Within HSEsol, Sr₂TiSnO₆ (Fm-3m) is found to have a calculated bandgap energy of 4.79 eV.
Within GGA-PBE, YScInN₃ (Imm2) is found to have a formation energy from the elements of -1.04 eV atom⁻¹.
LaB₁₂Ge (P4/mmm) was studied in MACE-MPA-0 (machine-learned potential) (remark: without LO-TO splitting), where its highest Γ-point phonon frequency equals 1261 cm-1.
Within PBE0, orthorhombic CsPbBr₃ ((001) biaxial strain, ε = +2.4%) is found to have a calculated smallest valence-to-conduction band gap at the same k-point of 4.510 eV.
Within GGA-PBEsol, a two-dimensional structure of ZrNBr (biaxially strained in plane by +1%) is found to have a calculated smallest valence-to-conduction band gap at the same k-point of 1.922 eV.
Within LDA, NbNiSi (F-43m) is found to have a formation energy from the elements of -0.44 eV atom⁻¹.
SnSi₅Ge₆ (P-4m2) was studied in GGA-PBE, where its lattice parameter a equals 4.025 Å, its c-axis lattice parameter equals 17.10 Å, its D_calc equals 4.165 g/cc and its average distance from each atom to its closest neighbor equals 2.451 Å.
Within PET-OMat-S (machine-learned potential), hexagonal Ag2O (P-3m1) is found to have a bulk modulus B0 of 94 GPa.
YIn₂Al₂N₅ (Cm) was studied in PET-OMAD-S+D3(BJ) (machine-learned potential), where its formation energy from the elements equals -0.90 eV atom⁻¹.
Within HSE06@PBE, Al₄GeO₈ (C2/m) is found to have a calculated bandgap energy of 5.81 eV.
TaMnGe₄ (C2/m) was studied in GGA-PBEsol, where its lattice parameter a equals 8.850 Å, its b-axis lattice constant equals 3.317 Å, its c-axis lattice parameter equals 6.482 Å, its D_calc equals 9.861 g/cc, its average distance from each atom to its closest neighbor equals 2.629 Å and its conventional unit cell angle β equals 111.3 °.
Within PBE+D3, LaBiAl₂O₆ (P4/nbm) is found to have a calculated bandgap energy of 2.88 eV.
Within GGA-PBE, Fe₃SSe₂ (Cmcm) (using the Cu₃SSe₂ cell parameters) is found to have a magnetic moment per atom of 1.44 μ_B/atom.
Ni (I4/mmm) (external pressure of 4 GPa) was studied in AM05, where its atomic volume equals 10.3 Å³ per atom. In the lab, Ni (Fm-3m) at ambient pressure shows a volume of 10.94 Å³/atom (293 K, diffraction).
HfZr₃Si₄ (Pm) ([100]–[010] shear strain: +2.4%) was studied in GGA-PBEsol, where its density of states N(E) averaged over approximately EF ± 0.2 eV equals 0.258 states/eV per atom, its strain energy equals 2.657 meV per atom and its shear component of the stress tensor equals 2.057 GPa.
Within GGA-PBEsol, Fe₂RhCo (Cmmm) is found to have a formation energy from the elements of 0.01 eV atom⁻¹.
Within SevenNet-l3i5 (machine-learned potential), Th₃Si₂ (P4/mbm) is found to have a formation energy from the elements of -0.65 eV atom⁻¹. As measured, it has a formation enthalpy of -279.6 kJ/mol (298 K).
Within LDA, K3Sb (Fm-3m) (at 2 GPa) is found to have a harmonic average of the effective mass of holes over crystal directions of 0.795 m0.
SnCaHf2O6 (Pmm2) (at 6 GPa) was studied in HSE06@PBE, where its calculated smallest valence-to-conduction band gap at the same k-point equals 4.031 eV.
Within PET-OMat-S (machine-learned potential), Ta₂W₃CN₄ (P-6m2) ((11-20) biaxial strain, ε = -2%) is found to have a strain energy of 18.16 meV per atom and an average in-plane normal stress (+ tensile, − compressive) of -13.53 GPa.
Pb₃Zr₂S₇ (I4/mmm) was studied in r²SCAN, where its calculated smallest valence-to-conduction band gap at the same k-point equals 1.353 eV.
K₂YAgBr₆ (Fm-3m) was studied in r²SCAN, where its lattice parameter a equals 11.15 Å, its D_calc equals 3.612 g/cc and its average distance from each atom to its closest neighbor equals 3.007 Å.
A sheet of InGaSe2 was studied in HSE06@PBE (remark: doubtful), where its ionization potential equals 6.28 eV.
Within MACE-MPA-0 (machine-learned potential), Zr₄NbN₅ (R-3m) is found to have a frequency of the lowest Γ-point optical mode (negative values denote imaginary frequencies) of 70.76 cm-1.
NaSb (Fd-3m) was studied in GGA-PBEsol, where its atomic volume equals 27.4 Å³ per atom. Experimentally, NaSb (P21/c) has a volume of 29.80 Å³/atom (diffraction).
Within PET-OMat-S (machine-learned potential), FeMoPBi (Pm) is found to have an atomic volume of 17.0 Å³ per atom.
BC8 Ge was studied in r²SCAN (remark: doubtful: it includes the strain energy of another functional's geometry), where its ΔE relative to the 2H diamond structure equals 143.5 meV per atom.
Na₂Hg₂CSe (P-6m2) was studied in r²SCAN (remark: doubtful: it includes the strain energy of another functional's geometry), where its formation energy from the elements equals 0.45 eV atom⁻¹.
Within GGA-PBE, MgCu2SiS4 (Pmn21) is found to have a lattice parameter a of 7.599 Å, a b-axis lattice constant of 6.459 Å, a c-axis lattice parameter of 6.214 Å, a D_calc of 3.351 g/cc and an average distance from each atom to its closest neighbor of 2.233 Å. In the lab, it shows a = 7.563, b = 6.448, c = 6.179 Å (single crystal, single-crystal X-ray diffraction, on the paper's own axes) and a density of 3.392 g/cm³ (orthorhombic, from X-ray cell).
A two-dimensional structure of Ga₂SeS was studied in GGA-PBE (remark: doubtful), where its harmonic average of the effective mass of holes over crystal directions equals 2.733 m0.
Within GGA-PBE, In₆GaAs₇ (R3m) is found to have a lattice parameter a of 4.336 Å, a c-axis lattice parameter of 74.34 Å, a D_calc of 5.282 g/cc, an average distance from each atom to its closest neighbor of 2.637 Å, a shortest center-to-vertex distance in the In coordination polyhedron of 2.663 Å and a maximum first-shell In–neighbour separation r_max of 2.685 Å.
Within rSCAN, PbSi₃C₂Ge₂ (P3m1) (external pressure of 6 GPa) is found to have a density of states N(E) averaged over approximately EF ± 0.2 eV of 0.162 states/eV per atom.